Simulation summary

Crystal, Space group, Case, measured, Theory, Remark, Result
VReIr₆, P6̄m2, -, -, PBE, -, lattice constant a 5.494 Å; lattice constant c 4.377 Å; density 20.18 g/cm³; mean distance to the nearest neighbour 2.698 Å; shortest distance from V to its first shell of neighbours 2.699 Å; longest distance from V to its first shell of neighbours 2.747 Å
Cu₂ZnO₄, I4₁/a, -0.5% biaxial strain in the (110) plane, -, PBEsol, -, volume 10.2 Å³ per atom
SnSi₃O₈, C2, -3.6% biaxial strain in the (001) plane, -, PBEsol, -, mean electron effective mass 0.70 electron masses
Cu₂AsBr, P3m1, -, -, PBEsol, -, lattice constant a 3.553 Å; lattice constant c 7.255 Å; density 5.902 g/cm³; mean distance to the nearest neighbour 2.326 Å; shortest distance from Cu to its first shell of neighbours 2.249 Å; longest distance from Cu to its first shell of neighbours 2.471 Å
WSe₂, -, sheet, -, PBEsol, -, mean in-plane Young's modulus of the sheet 121.1 N/m
L10 MgIn, -, +2% biaxial strain in the (110) plane, -, PET-OMat-S (machine-learned potential), doubtful: it relaxed to a cell whose proportions differ from the given one's by over 8%, "energy relative to the unstrained cell 2.700 meV/atom; mean in-plane stress, positive in tension 0.936 GPa"
MnFePdPt, Pmm2, on the lattice of MnFePdNi, -, LDA, -, density of states within about 0.2 eV of the Fermi level 1.301 states/eV per atom; mean Fermi velocity 2.317 10⁵ m/s; spin polarisation near the Fermi level 32.22 %; largest spin moment on one atom 2.291 μB
CsPbSnI5, Fmmm, -0.5% uniaxial strain along [010], -, PBE, -, lattice constant a 12.94 Å; lattice constant b 12.89 Å; lattice constant c 17.05 Å; density 5.109 g/cm³; mean distance to the nearest neighbour 3.225 Å; shortest distance from Cs to its first shell of neighbours 4.045 Å
Mn₂P, P6̄2m, -, -, SevenNet-0 (machine-learned potential), -, formation energy -0.54 eV per atom
Zn₅S₄Te, I4̄m2, +0.5% biaxial strain in the (001) plane, -, PBEsol, -, theoretical band gap 1.05 eV
MgSn3O4, P4mm, -, -, LAK, -, mean electron effective mass 0.49 electron masses
CaMnS₃, P6₃mc, on the lattice of SrMnS3, -, LDA, -, largest spin moment on one atom 2.624 μB
thortveitite-type Mg₂As₂O₇, -, -, -, PBEsol, -, mean electron effective mass 0.40 electron masses
LaY3Si6N8O6, Cm, -, -, PBEsol, -, formation energy -2.23 eV per atom
Na₂S₃, Cmc2₁, -, -, PBE, -, mean electron effective mass 0.53 electron masses
SnO2, P42/nmc, -, -, PET-OMAD-S (machine-learned potential), doubtful: the cell is unstable against strain in DFT, elastic constant C11 252.8 GPa; elastic constant C12 245.1 GPa; elastic constant C13 74.80 GPa; elastic constant C33 195.9 GPa; elastic constant C44 -18.47 GPa
PbO, -, "sheet, +2% uniaxial strain along a shortest lattice vector, other dimensions held", -, PBEsol, -, "energy relative to the unstrained cell 1.929 meV/atom; uniaxial stress, positive in tension 1.133 N/m"
PbZnSb4O12, P-31m, -, -, PBEsol, -, mean electron effective mass 0.32 electron masses
CuSn₄, Ccce, "+2% biaxial strain in the (001) plane, other dimensions held", -, RPBE, doubtful, density of states within about 0.2 eV of the Fermi level 0.471 states/eV per atom
defect chalcopyrite CdGa₂Se₄, I4̄, -1% biaxial strain in the (001) plane, -, PBE, -, "hole mass (harmonic mean over directions) 0.303 m_e; energy relative to the unstrained cell 0.812 meV/atom; mean in-plane stress, positive in tension -0.412 GPa"
CoPdNi2Ge4, Pm, -, -, LDA, -, density 8.904 g/cm³; mean distance to the nearest neighbour 2.336 Å; lattice constant a 5.371 Å; lattice constant b 3.366 Å; lattice constant c 5.914 Å; β of the conventional cell 90.39 °
SnCSi₂O₈, Cmmm, -, -, PBE, -, theoretical smallest direct gap 1.945 eV
Ba₂LaAg₅S₆, C2/m, +1.2% biaxial strain in the (001) plane, -, PBEsol, -, "hole mass (harmonic mean over directions) 0.722 m_e; energy relative to the unstrained cell 1.996 meV/atom; mean in-plane stress, positive in tension 1.185 GPa"
NbN, Fm3̄m, -, "a = 4.377 Å (B1), density = 8.47 g/cm³ (fcc)", PBE, -, lattice constant a 4.410 Å; density 8.280 g/cm³; mean distance to the nearest neighbour 2.205 Å; shortest distance from Nb to another atom 2.205 Å
AgO, P4₂/mmc, -, -, r2SCAN, -, elastic constant C13 116.5 GPa; elastic constant C33 226.4 GPa; elastic constant C44 2.93 GPa; Poisson's ratio (Hill average) 0.466; longitudinal speed of sound in a polycrystal 4.298 km/s; transverse speed of sound in a polycrystal 1.081 km/s
In₃Ga₂P₄As, R3m, at 4 GPa, -, MACE-MPA-0 (machine-learned potential), -, volume 23.7 Å³ per atom
ZrSnSe₄, I4̄, "+4.5% biaxial strain in the (110) plane, other dimensions held", -, PBEsol, -, mean distance to the nearest neighbour 2.545 Å; shortest distance from Sn to its first shell of neighbours 2.558 Å; longest distance from Sn to its first shell of neighbours 2.562 Å
Sn₃Ge₅, Pm, "+1% biaxial strain in the (001) plane, other dimensions held", -, PET-OMAD-S (machine-learned potential), -, "energy relative to the unstrained cell 1.948 meV/atom; mean in-plane stress, positive in tension 1.114 GPa"
LiPd2As, Fm-3m, -, -, PBE, -, density 8.402 g/cm³; mean distance to the nearest neighbour 2.664 Å; lattice constant a 6.153 Å; mean distance from the As site to its 8 nearest neighbours 2.664 Å
WMoTe₄, P6̄m2, +1.6% biaxial strain in the (0001) plane, -, rev-vdW-DF2, -, "mean in-plane stress, positive in tension 2.293 GPa"
high-temperature clinoenstatite (MgSiO₃), C2/c, -, MgSiO3 (Pbca): volume = 10.42 Å³/atom (diffraction), r2SCAN, -, volume 10.7 Å³ per atom
Pb₂ZrTiO₆, I4/m, -, -, LDA+U, -, hole mass (harmonic mean over directions) 0.675 m_e